Simulation summary

1. Cd2 In1 Li1 Se2 Te2 (No. 42): optB88-vdW formation energy -0.68 eV/atom
2. Al1 Ga3 N2 P2 (No. 8), +0.75% uniaxial deformation along [010]: DFT-r2SCAN longest distance from Ga to its first shell of neighbours 2.320 Å, mean transverse strain -0.174 %
3. PbB2SnO6 (R-3), +3% uniaxial strain along [0001]: optPBE-vdW energy relative to the unstrained cell 2.234 meV/atom, uniaxial stress, positive in tension 2.140 GPa
4. Ti2AlN (R-3m): DFT-PBEsol formation energy -1.23 eV/atom
5. Ca1 Cd1 H6 Ru1 (No. 8): DFT-PBEsol lowest optical phonon at the zone centre (negative if imaginary) 88.42 cm⁻¹, mean electronic relative permittivity 6.120, long-wavelength refractive index (mean over directions) 2.474
6. Na2CdSiSe2Te2 (C2): DFT-PBEsol calculated smallest direct gap 1.335 eV
7. lead iodide (No. 36): r2SCAN+rVV10 volume 42.4 Å³/atom [lab value: PbI2 (R-3m): volume 41.84 Å³/atom (diffraction)]
8. Au3 Cr1 (No. 221): DFT-r2SCAN formation energy -0.06 eV/atom
9. Co3 Cr1 Ni1 (No. 8): HSE12s (remark: doubtful: it relaxed to a cell whose proportions differ from the given one's by over 8%) calculated band gap 0.00 eV
10. 3R-tungsten diselenide (No. 160), +0.5% (0001) biaxial strain: RS-DDH calculated band gap 1.41 eV [lab value: unstrained WSe2 (2H): band gap 1.2 eV (bulk)]
11. BaIr2As2 (I4/mmm): DFT-PBEsol (remark: doubtful: it relaxed to a cell whose proportions differ from the given one's by over 8%) volume 20.8 Å³/atom
12. TiZn2Si (P4/mmm): MACE-MPA-0 (machine-learned potential) lowest optical phonon at the zone centre (negative if imaginary) 136.1 cm⁻¹
13. lutetium stannate (No. 12): SevenNet-l3i5 (machine-learned potential) formation energy -2.49 eV/atom
14. Cd3Hg2Se5 (R3m): DFT-HSE06 formation energy -0.59 eV/atom
15. rhombohedral BaTiO3 (R3m), +2.25% uniaxial strain along [11-20], other dimensions held: DFT-PBEsol static dielectric constant 48.3 [lab value: unstrained BaTiO3 (trigonal perovskite, R3m): static permittivity 500 (173 to 203 K, approximate, below 100 MHz)]
16. dicopper tin trisulfide (No. 44), +2% (001) biaxial strain: DFT-r2SCAN volume 20.3 Å³/atom [lab value: unstrained Cu2SnS3 (Cc): volume 20.06 Å³/atom (293 K, diffraction)]
17. Ga1 Ni1 Sr1 Zn1 (No. 160), with the lattice vectors of SrAgZnGa: DFT-HSE06 (remark: without LO-TO splitting) highest zone-center phonon 162 cm-1
18. Au2 Ga2 Y1 (No. 139): DFT (LDA) density of states within about 0.2 eV of the Fermi level 0.439 states/eV per atom
19. B4 Sc1 Ti1 (No. 191): DFT-PBEsol calculated band gap 0.00 eV
20. In3Al2AsSb4 (R3m), at 3 GPa: DFT-r2SCAN lattice constant a 4.387 Å, lattice constant c 53.72 Å, density 5.343 g/cm³, mean distance to the nearest neighbour 2.639 Å, shortest distance from As to its first shell of neighbours 2.424 Å, longest distance from As to its first shell of neighbours 2.655 Å
21. CrRh4CuGa2 (P4/mmm), at 7.5 GPa: PET-OMat-S (machine-learned potential) highest zone-centre vibration of the computed cell 268.9 cm⁻¹
22. Ba1 Cd1 F2 H2 O2 (No. 6): r2SCAN+D3(BJ)-ATM electron effective mass 0.47 m_e
23. Be1 Li1 O4 V1 (No. 82), +2.25% (100) biaxial strain: DFT-r2SCAN volume 11.3 Å³/atom
24. Ba1 Bi1 O6 P1 (No. 149), with the lattice vectors of BaVBiO₆: r2SCAN+D3(BJ)-ATM (remark: doubtful) static dielectric constant 14.5